Computed values

[HISS] Ga3Al2P2Sb3 (R3m), +1% biaxial strain parallel to (0001): calculated direct band gap = 1.198 eV, total energy per atom referenced to zero strain = 2.519 meV/atom, mean in-plane stress (negative in compression) = 1.589 GPa
[mBJ] cesium yttrium sulfide (CsYS2) (P63/mmc): calculated direct band gap = 3.734 eV
[TPSSh] yttrium hafnium niobium oxide (YHf2NbO8) (I-4): calculated direct band gap = 4.586 eV
[DD-r²SCANH] calcium zirconium selenide (Ca6ZrSe8) (Fm-3m), -2.25% biaxial (001) strain at constant perpendicular cell length: calculated direct band gap = 3.014 eV
[hybrid DFT (HSE06)] magnesium mercury zinc sulfide (MgHgZn2S4) (R3m), -2.4% biaxial strain parallel to (0001): calculated direct band gap = 1.909 eV, total energy per atom referenced to zero strain = 9.681 meV/atom, mean in-plane stress (negative in compression) = -2.992 GPa
[r²SCANh] InGaN2 (P3m1), -1% uniaxial strain along [0001]: calculated direct band gap = 1.417 eV, total energy per atom referenced to zero strain = 1.115 meV/atom, tension-positive uniaxial stress = -2.783 GPa [measured: In0.5Ga0.5N (alloy, wurtzite, P63mc): band gap 1.75 eV (film, 295 K, optical absorption)]
[hybrid DFT (HSE06)] K3RbS2 (P-4m2), at 0.5 GPa: calculated direct band gap = 3.238 eV
[hybrid DFT (HSE06)] scandium aluminum nitride (ScAlN2) (P4/nmm): calculated direct band gap = 1.292 eV